First-principles data

Within r2SCAN meta-GGA, MoS4Ta (#187) (ε_biax = +2.4% in the (0001) plane) is found to have a theoretical bandgap energy of 0.00 eV. Within HSE06@PBE, cubic perovskite sodium metaniobate is found to have a theoretical bandgap energy of 3.58 eV. When it is measured, the band gap is 3.29 eV (cubic perovskite). Within MACE-MPA-0 (machine-learned potential), Al2B3GaP6 (#156) is found to have a C44 of 37.72 GPa, a Hill-averaged Poisson ratio of 0.294, an empirical-model Hv of 6.264 GPa, a longitudinal wave speed c_L in a polycrystal of 6.927 km/s, an aggregate shear-wave velocity V_S of 3.739 km/s and a Debye temperature (elastic) of 493.6 K. YAlO3 (yttrium monoaluminate) (#12) was studied in r2SCAN meta-GGA, where its theoretical bandgap energy equals 4.55 eV. Within HSE06@PBE, 1T-SnSe2 (P-3m1) (+1.5% uniaxial strain along [11-20], other dimensions held) is found to have a theoretical direct gap E_g,dir of 1.316 eV. In experiments on unstrained SnSe2 (P-3m1), the smallest direct gap is 1.62 eV (optical measurement). MoSi2-type Ni2Ta was studied in EAM (force field) (remark: doubtful: it relaxed to a cell whose proportions differ from the given one's by over 8%), where its minimum optical phonon frequency ω_min at the Γ point (imaginary modes negative) equals 172.3 cm^-1. Within PET-OMat-S (machine-learned potential), an atomically thin sheet of BrFeNiP (remark: without LO-TO splitting) is found to have a highest-frequency Γ mode without LO–TO splitting of 375 cm^-1. Sb3AlN3As (P3m1) was studied in r2SCAN meta-GGA (remark: doubtful), where its density of states within about 0.2 eV of the Fermi energy equals 0.290 states/eV per atom. Within PET-MAD-S 1.6 (machine-learned potential), BaIr2P2 (I4/mmm) is found to have a mean atomic volume of 20.1 Å³/atom. Experiment gives it a volume of 19.58 Å³/atom (diffraction). Within GGA-PBEsol, CaCu5-type Co5Y is found to have a unit-cell parameter a of 4.838 angstrom, a lattice parameter c of 3.897 angstrom, a volumetric mass density of 8.063 g/cc, an average nearest-neighbor distance of 2.463 angstrom, a minimum first-shell coordination distance d_min of Y of 2.793 angstrom and a longest center-to-vertex distance in the Y coordination polyhedron of 3.106 angstrom. In the lab, Co5Y (P6/mmm) shows a = 4.94, c = 3.98 Å (CaCu5 type) and a density of 7.59 g/cm³ (hexagonal). CsF2K (#123) was studied in PBE+D3, where its formation energy per atom equals -2.92 eV atom⁻¹. Within SevenNet-l3i5 (machine-learned potential), Hf2W2AlC3 (P-3m1) (+1.5% biaxial strain in the (0001) plane) is found to have an E_strained − E_unstrained of 4.758 meV per atom and a mean in-plane stress σ_∥ (positive = tensile) of 3.799 GPa.